Calculated properties

crystal  symmetry  case  method  remark  result  experiment
CuNCO  Cm  -  r2SCAN+rVV10  doubtful  hole eff. mass (directional harmonic avg.) 3.534 m_0  -
TaRu₃O₈  R3̄  -  HSE  -  DOS near EF (about ±0.4 eV) 0.373 states/eV per atom  -
C₃H₇SbO₂  P1̄  -  rVV10  -  ΔEf -0.30 eV atom⁻¹  -
UCoGa₅  P4/mmm  uniaxial strain ε = +3% along [001]  HSE  -  computed bandgap energy 0.00 eV  unstrained UCoGa5 (P4/mmm): band gap 0 eV (a metal, no gap)
Mg₄Pt₂GaGe  P6̄m2  -  MACE-MPA-0 (machine-learned potential)  -  ΔEf -0.62 eV atom⁻¹  -
ordered Ga₀.₆Al₀.₄P₀.₈Sb₀.₂  R3m  -  GGA-PBEsol  -  average volume per atom 21.8 Å3/atom  -
Ni₂CuAl₅  Imm2  -  SevenNet-l3i5 (machine-learned potential)  -  bulk modulus 118 GPa  -
K2NiF4-type Ca2SiO4  I4/mmm  at 4 GPa  rMS-RPBEl  -  conduction-band effective mass 0.64 m_0  -
InGaAl₄As₄P₂  Cm  using the InGaAl₄Sb₄P₂ cell parameters  r²SCAN  -  nearest-neighbor distance averaged over all atoms 2.561 angstrom; average distance from the As site to its 4 nearest neighbors 2.616 angstrom  -
Ruddlesden-Popper barium orthostannate  -  uniaxial strain ε = -1% along [110]  GGA-PBEsol  -  average volume per atom 16.1 Å3/atom  unstrained Ba2SnO4 (I4/mmm): volume 16.17 Å³/atom (diffraction)
GaAsO4  P21/c  -  GGA-PBEsol  doubtful  relative permittivity εr (electronic contribution, averaged over directions) 4.776; directionally averaged long-wavelength refractive index 2.186  -
CoPt5  P4/mmm  -  EAM (force field)  -  bulk modulus 269 GPa  -
EuMg₅  C2/m  -  HSE  -  magnetization M 1.24 μB per atom  -
Ir₇Ga  Fm3̄m  -  GGA-PBEsol  -  bulk modulus 353 GPa  -
A15 V₃Au  Pm3̄n  +0.75% isotropic strain within the (111) plane  AM05  -  computed bandgap energy 0.00 eV  unstrained V3Au (A15, Pm-3n): band gap 0 eV (a metal, no gap)
CsNaPo  P4/nmm  -  r²SCAN  -  ΔEf -1.11 eV atom⁻¹  -
Ga₄Fe₄N  I4/mmm  -  HSE  doubtful  DOS near EF (about ±0.2 eV) 0.163 states/eV per atom; spin polarization ratio near the Fermi energy 19.18 %; largest local magnetic moment (spin contribution) 2.760 μ_B  -
CdHfF6  P4/mmm  -2.25% biaxial strain in the (001) plane, other dimensions held  GGA-PBEsol  -  E(ε) − E(0) 16.90 meV atom⁻¹; avg. in-plane stress (+ = tension) -6.221 GPa  -
Y₂IrNi₃  R3̄m  -  WC  -  DOS near EF (about ±0.2 eV) 0.929 states/eV per atom  -
CePt  Pm3̄m  -  GGA-PBEsol  -  crystallographic density Dx 12.92 g/cm^3; nearest-neighbor distance averaged over all atoms 3.036 angstrom; lattice parameter a 3.506 angstrom; shortest interatomic distance involving Pt 3.036 angstrom  -
Mo₅Ge₃  I4/mcm  under uniaxial strain of +1.5% in the [001] direction, other dimensions fixed  r²SCAN  -  DOS near EF (about ±0.4 eV) 0.658 states/eV per atom; E(ε) − E(0) 3.797 meV atom⁻¹; uniaxial stress (+ tensile, − compressive) 5.219 GPa  -
BaCdCu2P2  P-3m1  -  HSE  doubtful: it includes the strain energy of another functional's geometry  ΔEf -0.48 eV atom⁻¹  -
MgY₂S₃  P3̄m1  -  GGA-PBEsol  -  elastic tensor component C33 136.5 GPa; elastic tensor component C44 64.97 GPa; ν_VRH 0.271; longitudinal wave velocity of the polycrystalline aggregate 6.042 km s⁻¹; polycrystalline shear wave velocity 3.386 km s⁻¹; elastic Debye temperature θD 416.6 K  -
ordered Ba₀.₅Ca₀.₅HfO₃  Fm3̄m  using the BaSrHf₂O₆ cell parameters  HSE  doubtful  hole eff. mass (directional harmonic avg.) 1.243 m_0  -
Ba₂Ag₃Se₂Te₂  I4/mmm  -  HSE  doubtful: it includes the strain energy of another functional's geometry  ΔEf -0.87 eV atom⁻¹  -
CuTaVO6  P-1  P-1 order with 67% unlike pairs  r²SCAN  not the ground state  hole eff. mass (directional harmonic avg.) 1.182 m_0; largest local magnetic moment (spin contribution) 0.671 μ_B; total-energy difference E − E(ordered P1) -8.109 meV atom⁻¹  -
NbIr₃Ga₂  P4/mmm  at 5 gigapascals  GGA-PBEsol  doubtful  Hill-averaged shear modulus GH 123.4 GPa; isotropic Young's modulus in the Voigt–Reuss–Hill (VRH) scheme 323.7 GPa; elastic tensor component C11 473.6 GPa; elastic tensor component C12 165.6 GPa; ν_VRH 0.312; longitudinal wave velocity of the polycrystalline aggregate 5.323 km s⁻¹  -
ordered Mg₀.₄Cd₀.₄Hg₀.₂Te  Cm  +2% biaxial strain parallel to (001), zero out-of-plane strain  r²SCAN  -  conduction-band effective mass 0.12 m_0  -
LiSr2AgP2  P-6m2  on the lattice of LiBa2AgP2  SOGGA11  -  Hill-averaged shear modulus GH 24.32 GPa; isotropic Young's modulus in the Voigt–Reuss–Hill (VRH) scheme 56.95 GPa; elastic tensor component C11 77.33 GPa; elastic tensor component C12 23.65 GPa; elastic tensor component C13 5.50 GPa; elastic tensor component C33 48.28 GPa  -
PdGeS  Pca2₁  +1.5% isotropic strain within the (010) plane  r²SCAN  -  E_onset (α = 10 μm⁻¹) 0.967 eV; reflectivity at 589 nm 54.59 %; index of refraction at 589 nm 4.837; 589 nm extinction coefficient 2.922; index of refraction at 193 nm 1.409; 193 nm extinction coefficient 1.722  -
HgGa2S2Se2  P1  -  rSCAN  -  hole eff. mass (directional harmonic avg.) 0.397 m_0  -
NiPdTi₂  Pm  -  vdW-DF-cx  -  DOS near EF (about ±0.2 eV) 1.054 states/eV per atom; average band velocity magnitude at EF 2.635 10⁵ m/s  -